First-principles data

When MnPtNi₆ [Pmm2, #25] (constrained to the MnCoNi₆ lattice) is calculated with GGA-PBEsol, the magnetization M is 0.86 μB/atom.

We ran GGA-PBEsol on TaVS₅ [Pm, #6] (constrained to the TaNbS₅ lattice) and found that its magnetization M is 0.08 μB/atom.

When K₂CuMnF₆ [P4mm, #99] is calculated with PBE+U, the magnetization M is 0.00 μB/atom.

We ran GGA-PBE on Mn3Ni3Ge2 [Amm2] and found that its magnetization M is 0.83 μB/atom.

When EuMg₂Bi₂ [P3̄m1, #164] (biaxially strained by +0.8% in the (0001) plane) is calculated with DFT-LDA, the magnetization M is 1.40 μB/atom. Experimentally, unstrained EuMg2Bi2 (trigonal CaAl2Si2-type, P-3m1) has a saturation moment per atom of 1.36 μB (single crystal, 2 K, SQUID magnetometry).

We ran GGA-PBE on CoPd2Mn [Cm] and found that its magnetization M is 1.57 μB/atom.

We ran r²SCAN on WReSe2Te2 [P3m1] and found that its magnetization M is 0.17 μB/atom.

When K₂NiZnF₆ [P4/mmm, #123] is calculated with r²SCAN, the magnetization M is 0.00 μB/atom.

When NiPt6Ge [P4/mmm] is calculated with GGA-PBE, the magnetization M is 0.00 μB/atom.

We ran PBE+U on CoV₂P₂O₁₀ [P2₁/c, #14] and found that its magnetization M is 0.33 μB/atom.

When Heusler Ni₂MnSb [Fm3̄m, #225] is calculated with GGA-PBEsol, the magnetization M is 0.96 μB/atom. As measured, it has a saturation moment per atom of 0.8175 μB (low-temperature magnetization).

When NiFe [P6̄m2, #187] is calculated with DFT-LDA, the magnetization M is 1.46 μB/atom. Experimentally, Fe0.5Ni0.5 (alloy, Fm-3m) has a saturation moment per atom of 1.56 μB (single crystal, 300 K, disordered, volume magnetization).

We ran GGA-PBE on LaMn9P4 [I4/mcm] and found that its magnetization M is 0.10 μB/atom.

We ran DFT-LDA on Mn₂AlSb [P2₁, #4] and found that its magnetization M is 1.12 μB/atom.

We ran PBE+U on Gd5Cu2Hg [I4/mcm] and found that its magnetization M is 4.93 μB/atom.

When MnCoPd₃Ni₃ [P4̄m2, #115] is calculated with MS2, the magnetization M is 1.14 μB/atom.

When ordered MnPS₁.₅Se₁.₅ [R3, #146] is calculated with DFT-LDA, the magnetization M is 0.00 μB/atom.

When Li2FeO3 [C2/m] is calculated with LDA+U, the magnetization M is 0.67 μB/atom.

When SrNiPO₅ [C2, #5] is calculated with PBE+U, the magnetization M is 0.12 μB/atom.

We ran GGA-PBEsol on VNbO₄ [Cmmm, #65] (+3% (010) biaxial strain, out-of-plane dimension fixed) and found that its magnetization M is 0.32 μB/atom.

We ran r²SCAN on CoCu [P6̄m2, #187] and found that its magnetization M is 0.86 μB/atom.

We ran GGA-PBEsol on Mn3Co3GaGe [P4mm] (+2% uniaxial strain along [001]) and found that its magnetization M is 1.18 μB/atom.

When FeNi2O3 [P-3m1] is calculated with GGA-PBE (remark: not the ground state), the magnetization M is 1.29 μB/atom.

We ran HSE on ZrTiV2O8 [Cm] and found that its magnetization M is 0.17 μB/atom.

When Sr₂RuTaO₆ [P4/mmm, #123] is calculated with GGA-PBE, the magnetization M is 0.11 μB/atom.

We ran r²SCAN on AgCoAs₂O₇ [P2₁, #4] and found that its magnetization M is 0.31 μB/atom.

When RuNbO₄ [Cmmm, #65] is calculated with GGA-PBE, the magnetization M is 0.05 μB/atom.

When AgCuCoSn [R3m] is calculated with AM05, the magnetization M is 0.28 μB/atom.

When Heusler MnRu₂Si is calculated with GGA-PBE, the magnetization M is 0.75 μB/atom.

We ran GGA-PBE on Gd₃AlGe [Pm3̄m, #221] and found that its magnetization M is 4.29 μB/atom.

We ran r²SCAN on BiCr₃F₁₂ [Im3̄m, #229] and found that its magnetization M is 0.19 μB/atom.

When Fe₃CoPt₃Ni₅ [Pmm2, #25] (biaxially strained by +3% in the (001) plane) is calculated with GGA-PBEsol, the magnetization M is 1.23 μB/atom.